Simulation summary

## CSi9 (Cm, monoclinic)
GFN1-xTB (tight binding) results
computed minimum direct energy gap: 0.374 eV

## anti-Ruddlesden–Popper Ca4Bi2O
DFT (PBEsol) results
remark: without LO-TO splitting
top zone-centre optical mode: 318 cm^-1

## K2TaNbO6 (Amm2, orthorhombic)
revPBE results
ΔE_f: -2.42 eV atom⁻¹

## TiTaSi2 (P4/mmm)
DFT (PBEsol) results
θ_D from the mean sound velocity: 345.2 K

## NiZrO3 (R3c, rhombohedral)
DFT (PBEsol) results
magnetic moment: 0.00 μ_B/atom

## LaCuPb (P63/mmc, hexagonal)
DFT (PBE) results
ΔE_f: -0.41 eV atom⁻¹

## MoRe (P3m1, trigonal), at 16 GPa
PET-OMat-S (machine-learned potential) results
volume per atom: 14.8 A^3/atom

## B2 CoAl (Pm-3m)
WC results
volume per atom: 11.4 A^3/atom

## TiMoN (I-4m2, tetragonal)
DFT (PBEsol) results
remark: doubtful: it includes the strain energy of another functional's geometry
ΔE_f: -0.96 eV atom⁻¹

## NiCo2S4 (Fd-3m)
DFT (r2SCAN) results
density of electronic states g(E) within roughly 0.4 eV on either side of the Fermi level: 0.489 states/eV per atom

## RuNbN2 (P3m1), at 6 GPa
DFT (r2SCAN) results
density of electronic states g(E) within roughly 0.2 eV on either side of the Fermi level: 0.369 states/eV per atom
average v_F: 5.679 10⁵ m/s

## Ca3P4 (Fdd2, orthorhombic)
PET-OMAD-S+D3(BJ) (machine-learned potential) results
bulk modulus B_0: 60 GPa

## tritungsten carbide (Pnma, orthorhombic), -0.8% biaxial strain in the (010) plane
DFT (r2SCAN) results
density of electronic states g(E) within roughly 0.4 eV on either side of the Fermi level: 0.393 states/eV per atom
strain-induced change in total energy: 3.292 meV per atom
average in-plane stress (σ_xx + σ_yy)/2 (tensile > 0): -4.976 GPa

## NaCl-type calcium selenide
revPBE results
remark: without LO-TO splitting
top zone-centre optical mode: 160 cm^-1
experiment: highest zone-centre phonon 168 cm⁻¹ (single crystal, infrared reflection)

## Ni3Ge2Si3As6 (I-43m, cubic)
DFT (PBE) results
unit cell dimension a: 10.05 Å

## WMoSi4 (Cmme)
DFT (PBEsol) results
density of electronic states g(E) within roughly 0.4 eV on either side of the Fermi level: 0.120 states/eV per atom

## TaHf2WO8 (Cmm2, orthorhombic)
DFT (r2SCAN) results
ΔE_f: -2.96 eV atom⁻¹

## TiTaGe2Si2 (C2, monoclinic)
DFT (r2SCAN) results
density of electronic states g(E) within roughly 0.2 eV on either side of the Fermi level: 0.267 states/eV per atom

## Fe2Co3Ni3 (Pmc21), +5.4% shear strain between [001] and [010]
DFT (PBEsol) results
density of electronic states g(E) within roughly 0.4 eV on either side of the Fermi level: 0.926 states/eV per atom
spin polarisation of the electronic states near the Fermi level: -43.01 %
largest single-site spin moment (m_max): 2.650 Bohr magnetons
strain-induced change in total energy: 5.811 meV per atom
shear stress: 3.159 GPa

## ZrSi3C2Ge2 (P3m1, trigonal)
DFT (PBE) results
remark: doubtful: it includes the strain energy of another functional's geometry
ΔE_f: 0.15 eV atom⁻¹

## MgB2Br8 (P-3m1, trigonal)
PBE+D3(BJ) results
volume per atom: 30.3 A^3/atom

## MgRuP2 (R3m, rhombohedral)
PET-MAD-S 1.6 (machine-learned potential) results
remark: without LO-TO splitting
top zone-centre optical mode: 437 cm^-1

## AgCuPdSn (Pm, monoclinic), -2.4% biaxial strain in the (100) plane
DFT (r2SCAN) results
density of electronic states g(E) within roughly 0.2 eV on either side of the Fermi level: 0.329 states/eV per atom
strain-induced change in total energy: 9.252 meV per atom
average in-plane stress (σ_xx + σ_yy)/2 (tensile > 0): -3.711 GPa

## Zn2Cd4SeTe5 (Pmm2, orthorhombic)
DFT (PBEsol) results
bulk modulus B_0: 46 GPa